At the GLLB-SC level, 2H-SiGe (-2.4% biaxial strain in the (0001) plane) shows a hole mass (harmonic mean over directions) of 0.207 m_e. At the rSCAN level, zinc-blende CdSe in F-43m (-0.8% uniaxial strain along [001]) shows a hole mass (harmonic mean over directions) of 0.220 m_e, an energy relative to the unstrained cell of 0.147 meV/atom and a uniaxial stress, positive in tension of -0.195 GPa. Measurements on unstrained CdSe (P63mc) find a hole mass of 0.6 m_e. According to GGA-PBEsol, BaAu2 in P6/mmm (-1% biaxial strain in the (10-10) plane) has a resistivity at 300 K of 19 μΩ cm. According to GGA-PBEsol, antifluorite Li2Se (+1% biaxial strain in the (001) plane) has a bulk modulus of 33 GPa. At the GGA-PBE level, AlB2-type YB2 in P6/mmm shows a volume of 12 Å³ per atom. Measurements on it find a volume of 11.98 Å³/atom (diffraction). At the r²SCAN level, RuPtAgAl in F-43m shows an elastic Debye temperature of 300.1 K. According to GGA-PBEsol, gamma-MoC in P-6m2 (at 10 GPa) has a bulk modulus of 415 GPa. According to GGA-PBEsol, Zr2HfC3 in I4/mmm has an elastic constant C33 of 514.6 GPa, an elastic constant C44 of 159.9 GPa, a Poisson's ratio (Hill average) of 0.207, a longitudinal speed of sound in a polycrystal of 7.386 km/s, a transverse speed of sound in a polycrystal of 4.489 km/s and an elastic Debye temperature of 635.2 K.